- orthorhombic CdZnSeTe (No. 25): BLYP+D3 (remark: without LO-TO splitting) maximum zone-center phonon frequency (no LO-TO splitting) 191 cm-1
- tetragonal ordered PbSe0.5Te0.5 (No. 115): DFT (PBE) (remark: without LO-TO splitting) maximum zone-center phonon frequency (no LO-TO splitting) 118 cm-1
- CrSi2 (P6422), -1.2% uniaxial strain along [0001]: DFT (PBEsol) (remark: without LO-TO splitting) maximum zone-center phonon frequency (no LO-TO splitting) 493 cm-1; vs experiment: CrSi2 (P6222): highest zone-centre phonon = 456 cm⁻¹ (the highest Raman-active mode, at 295 K, by Raman spectroscopy, on a single crystal)
- MgI2, sheet: PET-OMat-S (machine-learned potential) (remark: without LO-TO splitting) maximum zone-center phonon frequency (no LO-TO splitting) 303 cm-1
- C15 ScAl2 (Fd-3m): PET-OMat-S (machine-learned potential) (remark: without LO-TO splitting) maximum zone-center phonon frequency (no LO-TO splitting) 461 cm-1
- D022 TiAl3: PET-MAD-S 1.6 (machine-learned potential) (remark: without LO-TO splitting) maximum zone-center phonon frequency (no LO-TO splitting) 345 cm-1
- cubic Ba2ZrTiO6 (No. 225), P = 20 GPa: DFT (PBE) (remark: without LO-TO splitting) maximum zone-center phonon frequency (no LO-TO splitting) 865 cm-1
- tetragonal ordered Cd1.5Zn1.5P2 (No. 111): PET-OMat-S (machine-learned potential) (remark: without LO-TO splitting) maximum zone-center phonon frequency (no LO-TO splitting) 291 cm-1
- YGaAl6N8 (Pm): PET-OMAD-S (machine-learned potential) (remark: without LO-TO splitting) maximum zone-center phonon frequency (no LO-TO splitting) 810 cm-1
- wolframite-type NiWO4, under uniaxial strain of +2% in the [100] direction: r2SCAN meta-GGA (remark: not the ground state; without LO-TO splitting) maximum zone-center phonon frequency (no LO-TO splitting) 869 cm-1; vs experiment: unstrained NiWO4 (P2/c): highest zone-centre phonon = 887 cm⁻¹ (powder, Raman scattering)
- GaAlNP (P3m1), +3% uniaxial strain along [0001], other dimensions held: DFT (PBEsol) (remark: without LO-TO splitting) maximum zone-center phonon frequency (no LO-TO splitting) 510 cm-1
- orthorhombic AsTaSe4 (No. 65): DFT (PBE) (remark: without LO-TO splitting) maximum zone-center phonon frequency (no LO-TO splitting) 225 cm-1
- 1T-HfS2: rev-vdW-DF2 (remark: without LO-TO splitting) maximum zone-center phonon frequency (no LO-TO splitting) 327 cm-1; vs experiment: highest zone-centre phonon = 340.2 cm⁻¹ (1T, 300 K, Raman scattering)
- tetragonal TiHfCN (No. 123), under uniaxial strain of -0.8% in the [001] direction: PET-OMAD-S (machine-learned potential) (remark: without LO-TO splitting) maximum zone-center phonon frequency (no LO-TO splitting) 627 cm-1
- fluorite-type Al2Cu: DFT-LDA (remark: without LO-TO splitting) maximum zone-center phonon frequency (no LO-TO splitting) 294 cm-1
- orthorhombic ordered Mg0.5Zn0.5O (No. 31), under uniaxial strain of -3% in the [010] direction: revPBE+D3 (remark: without LO-TO splitting) maximum zone-center phonon frequency (no LO-TO splitting) 548 cm-1
- rhombohedral ordered Mg0.5Cd0.5S (No. 160): DFT (PBE) (remark: without LO-TO splitting) maximum zone-center phonon frequency (no LO-TO splitting) 325 cm-1
- tetragonal K2ReF4Cl2 (No. 123): DFT (PBE) (remark: without LO-TO splitting) maximum zone-center phonon frequency (no LO-TO splitting) 561 cm-1
- NaCl-type ScAs, biaxial ε∥ = -1%, (001) plane: DFT-LDA (remark: without LO-TO splitting) maximum zone-center phonon frequency (no LO-TO splitting) 273 cm-1
- hexagonal GaAs (No. 186), lattice fixed to that of InAs: CHGNet 0.3.0 (machine-learned potential) (remark: without LO-TO splitting) maximum zone-center phonon frequency (no LO-TO splitting) 154 cm-1; vs experiment: unstrained GaAs (F-43m): highest zone-centre phonon = 268.2 cm⁻¹ (far-infrared ellipsometry)
- cubic CdPdAl2 (No. 225): DFT (PBEsol) (remark: without LO-TO splitting) maximum zone-center phonon frequency (no LO-TO splitting) 212 cm-1
- rocksalt ZrN, biaxial ε∥ = +0.75%, (001) plane: PET-MAD-S 1.6 (machine-learned potential) (remark: without LO-TO splitting) maximum zone-center phonon frequency (no LO-TO splitting) 480 cm-1
- rhombohedral ordered Zr0.5Hf0.5O2 (No. 166): DFT (PBEsol) (remark: without LO-TO splitting) maximum zone-center phonon frequency (no LO-TO splitting) 589 cm-1
- NiAgCu2 (R3m): EAM (force field) (remark: without LO-TO splitting) maximum zone-center phonon frequency (no LO-TO splitting) 255 cm-1